Calculated properties

BaSiBr6 (Fm-3m) by PET-MAD-S 1.6 (machine-learned potential) (remark: without LO-TO splitting) → highest zone-center phonon frequency 318 cm⁻¹
Nb4N3 (No. 65) by PET-MAD-S 1.6 (machine-learned potential) (remark: without LO-TO splitting) → highest zone-center phonon frequency 581 cm⁻¹
C4H12F4O2S2Sn2 (No. 2), at 1.5 GPa by rVV10 (remark: without LO-TO splitting) → highest zone-center phonon frequency 3098 cm⁻¹
HgMgS2 (No. 160) by vdW-DF (remark: without LO-TO splitting) → highest zone-center phonon frequency 318 cm⁻¹
C40 CrSi2, -1% strain applied along the [0001] axis by DFT-r2SCAN (remark: without LO-TO splitting) → highest zone-center phonon frequency 499 cm⁻¹ [experimental value: unstrained CrSi2 (P6422): highest zone-centre phonon = 456 cm⁻¹ (single crystal, 295 K, circularly polarised Raman)]
C12H36Cl12O6S6Tc3 (P-1), at 3 GPa by r2SCAN+rVV10 (remark: without LO-TO splitting) → highest zone-center phonon frequency 3210 cm⁻¹
Pb3ZnSTe3 (No. 160) by DFT (LDA) (remark: without LO-TO splitting) → highest zone-center phonon frequency 332 cm⁻¹
Y3Ru2In (No. 123) by PET-MAD-S 1.6 (machine-learned potential) (remark: without LO-TO splitting) → highest zone-center phonon frequency 216 cm⁻¹
Ba6Mn2N6O (No. 148) by DFT-PBEsol (remark: without LO-TO splitting) → highest zone-center phonon frequency 827 cm⁻¹
La2AgSb2O (No. 12) by SevenNet-0 (machine-learned potential) (remark: without LO-TO splitting) → highest zone-center phonon frequency 340 cm⁻¹
Ba2Os3O8 (No. 12) by PET-OMat-S (machine-learned potential) (remark: without LO-TO splitting) → highest zone-center phonon frequency 599 cm⁻¹
TaCoNi (No. 63) by MACE-MPA-0 (machine-learned potential) (remark: without LO-TO splitting) → highest zone-center phonon frequency 291 cm⁻¹
hanawaltite (Hg7O3Cl2), +2% (001) biaxial strain by DFT-HSE06 (remark: without LO-TO splitting) → highest zone-center phonon frequency 561 cm⁻¹
Ir2CoRuSi2 (No. 156) by PET-OMat-S (machine-learned potential) (remark: without LO-TO splitting) → highest zone-center phonon frequency 387 cm⁻¹
Rh2CoCuAl4 (No. 166) by PET-OMat-S (machine-learned potential) (remark: without LO-TO splitting) → highest zone-center phonon frequency 323 cm⁻¹
Cu7Tl (No. 225) by DFT-PBEsol (remark: without LO-TO splitting) → highest zone-center phonon frequency 248 cm⁻¹
BaLiZnAl (No. 160) by SevenNet-0 (machine-learned potential) (remark: without LO-TO splitting) → highest zone-center phonon frequency 334 cm⁻¹
ScGaAl2N4 (C2/m) by SevenNet-0 (machine-learned potential) (remark: without LO-TO splitting) → highest zone-center phonon frequency 775 cm⁻¹
MnNiTe2O8 (No. 164) by DFT-PBEsol (remark: without LO-TO splitting) → highest zone-center phonon frequency 820 cm⁻¹
In3B2P5 (P4/mmm) by PET-OMat-S (machine-learned potential) (remark: without LO-TO splitting) → highest zone-center phonon frequency 428 cm⁻¹
SrAuGe3 (No. 107) by PET-OMAD-S (machine-learned potential) (remark: without LO-TO splitting) → highest zone-center phonon frequency 216 cm⁻¹
MgTi3C (No. 221) by PET-MAD-S 1.6 (machine-learned potential) (remark: without LO-TO splitting) → highest zone-center phonon frequency 598 cm⁻¹
LaRu2AsP (I4mm) by DFT-r2SCAN (remark: without LO-TO splitting) → highest zone-center phonon frequency 354 cm⁻¹
K2NiF4-type Sr2TiO4, +4.5% strain applied along the [110] axis by DFT-PBEsol (remark: without LO-TO splitting) → highest zone-center phonon frequency 571 cm⁻¹ [experimental value: unstrained Sr2TiO4 (I4/mmm): highest zone-centre phonon = 578 cm⁻¹ (powder, Raman)]